niobium iron boride (Nb2FeB2) (#127) was studied in hybrid DFT (HSE06), where its calculated band gap Eg equals 0.00 eV. Within DFT (PBEsol), Ni substituting for In in Nb3In (Pm-3n) (1 in 8) is found to have an electronic density of states near the Fermi level (within about 0.4 eV) of 1.269 states/eV per atom. Within SevenNet-0 (machine-learned potential), Ti7Fe6 (R-3m) is found to have a stiffness matrix element C44 of 22.40 GPa, a highest zone-center phonon frequency of the computed cell of 293.4 1/cm, a Poisson's ratio (Voigt–Reuss–Hill average) of 0.377, a longitudinal sound velocity vl (polycrystalline) of 5.073 km s⁻¹, a speed of sound (shear waves, polycrystal) of 2.256 km s⁻¹ and an elastic Debye temperature θD of 319.1 K. Within DFT (r2SCAN), the (110) surface of Ru2RhAl3 (P4/mmm) (6.3 Å film) is found to have a work function of 4.78 eV. RuPb2 (I4/mcm) was studied in hybrid DFT (HSE06), where its calculated band gap Eg equals 0.00 eV. A neutral zinc-on-magnesium antisite in MgAu2ZnAl intermetallic (#156) (30-site supercell) was studied in r2SCAN-L, where its electronic density of states near the Fermi level (within about 0.4 eV) equals 0.248 states/eV per atom. Tantalum on the hafnium site (site 2 of 2) in hafnium zirconium titanium nitride (Hf2ZrTi3N6) (#156) (on 1 of 8 sublattice sites) was studied in DFT (r2SCAN) (remark: doubtful: the average over energy may be far from the value at the Fermi level itself, and can even change the other way), where its electronic density of states near the Fermi level (within about 0.4 eV) equals 0.317 states/eV per atom. The neutral indium vacancy in indium gallium phosphide (InGaP2) (#156) (36 atoms per supercell, pure elements as reference) was studied in DFT-LDA (remark: doubtful: it includes the strain energy of another functional's geometry), where its ΔEf equals 3.84 eV. Y2CrMoCSi2 (#8) was studied in PET-OMat-S (machine-learned potential) (remark: without LO-TO splitting), where its highest Γ-point phonon frequency equals 681 1/cm. Within hybrid DFT (HSE06), Fe4Pt3Pd2 (C2/m) (remark: doubtful: it includes the strain energy of another functional's geometry) is found to have a formation energy per atom of -0.46 eV/atom. Within DFT (PBEsol), the (100) surface plane of tungsten chromium boride (WCrB) (#71) (film thickness 9.1 Å) is found to have an electronic density of states near the Fermi level (within about 0.2 eV) of 0.679 states/eV per atom. Within DFT-LDA, the (100) surface of VGa3 (I4/mmm) (3.7 Å film) (remark: doubtful) is found to have a DOS spin polarization near EF of 8.89 %. Hf substituting for Sc (site 2 of 3) in Y2Sc3AlN6 (C2) (1 in 9) was studied in DFT (PBEsol) (remark: doubtful), where its substitution energy E_sub equals -0.46 eV. Within GAM, iridium on the ruthenium site in Ru2CoNi2Al5 intermetallic (#123) (on 1 of 8 sublattice sites) (remark: doubtful: it includes the strain energy of another functional's geometry) is found to have a substitution energy E_sub of -0.61 eV. Within DFT (r2SCAN), bismuth on the silicon site in tantalum silicide (Ta2Si) (#140) (on 1 of 8 sublattice sites) is found to have a cell length a of 6.220 angstrom, a cell parameter along the c axis of 5.142 angstrom, a mean dopant-site bond length (CN = 10) of 2.765 angstrom and a change in average atomic volume of 3.550 %. FeNi4Al3 intermetallic (#65) was studied in EAM (force field) (remark: not the ground state), where its atomic volume equals 12.8 A^3/atom. A neutral nickel-on-platinum antisite (4-fold site) in La2Pt3NiGa4 intermetallic (#115) (30-site supercell) was studied in hybrid DFT (HSE06), where its electronic density of states near the Fermi level (within about 0.4 eV) equals 0.552 states/eV per atom. A neutral Ge vacancy (site 5 of 13) in SnGe13 (Cm) (42-atom cell, Ge-rich) was studied in PET-OMat-S (machine-learned potential), where its ΔEf equals 2.41 eV. Within SevenNet-l3i5 (machine-learned potential), a neutral vanadium-on-molybdenum antisite (site 2 of 3) in Mo3VS5Se3 (#156) (36 atoms per supercell, pure elements as reference) (remark: doubtful: it includes the strain energy of another functional's geometry) is found to have a ΔEf of -0.02 eV. A 2D form of iron gallium sulfide (Fe2Ga2S5) (#194) (layer count 1) was studied in rVV10 (remark: not the ground state), where its cleaving energy equals 0.35 J/m². V substituting for Cr in Cr2AlB2 (Cmmm) (25% V) was studied in TPSS, where its electronic density of states near the Fermi level (within about 0.4 eV) equals 0.675 states/eV per atom. The (101) surface plane of Fe3Co2Pd intermetallic (#123) (film thickness 10.4 Å) was studied in r2SCAN+rVV10, where its γ_surf equals 2.71 J/m². The (110) surface plane of MgCu2SiS2Se2 (#42) (film thickness 11.0 Å) was studied in DFT (PBEsol), where its conduction band minimum below the vacuum level equals 4.42 eV. The (100) surface of ErOs2Si2 (I4/mmm) (4.1 Å film) was studied in DFT (PBEsol), where its calculated band gap Eg equals 0.00 eV. Within DFT (r2SCAN), the (010) surface plane of lanthanum thallium telluride (LaTl5Te4) (#12) (film thickness 9.2 Å) is found to have a conduction band minimum below the vacuum level of 3.12 eV. Al substituting for Mo in D019 MoCo3 (P63/mmc) (16.7% Al) was studied in DFT-LDA, where its electronic density of states near the Fermi level (within about 0.4 eV) equals 1.082 states/eV per atom, its cell spin magnetic moment equals 0.012 μB and its largest on-site spin moment equals 0.002 μB. yttrium zirconium oxide (Y4Zr3O12) (#2) was studied in DFT (PBEsol), where its orientationally averaged effective hole mass (harmonic average) equals 1.892 m_0. Within hybrid DFT (HSE06), the neutral zinc vacancy (site 6 of 7) in HgZn7S6Se2 (#156) (48-site supercell) (remark: doubtful: a missing or small moment may come from starting with too little spin, or none) is found to have a calculated largest eigenvalue gap in the neighborhood of the Fermi level of 2.082 eV, a cell spin magnetic moment of 0.000 μB and a largest on-site spin moment of 0.000 μB. Within DFT (r2SCAN), cerium nickel silicide (CeNi2Si2) (#139) is found to have a cell length a of 4.017 angstrom and a cell parameter along the c axis of 9.470 angstrom. In the lab, it shows a = 4.036, c = 9.576 Å (polycrystal, Guinier powder X-ray diffraction). Within DFT (r2SCAN), the (100) surface plane of Hg5S3Se2 (#5) (film thickness 18.9 Å) is found to have a valence band maximum below the vacuum level of 5.91 eV. nickel lead germanide (Ni9PbGe2) (#164) was studied in hybrid DFT (HSE06) (remark: doubtful: it includes the strain energy of another functional's geometry), where its formation energy per atom equals -0.08 eV/atom. The (10-10) surface plane of gallium aluminum nitride (GaAl2N3) (#157) (film thickness 9.4 Å) was studied in sX-LDA, where its calculated band gap Eg equals 3.38 eV. Measurements on GaAl2N3 (alloy, P63mc) find a band gap of 4.87 eV (film, optical transmittance and reflectance).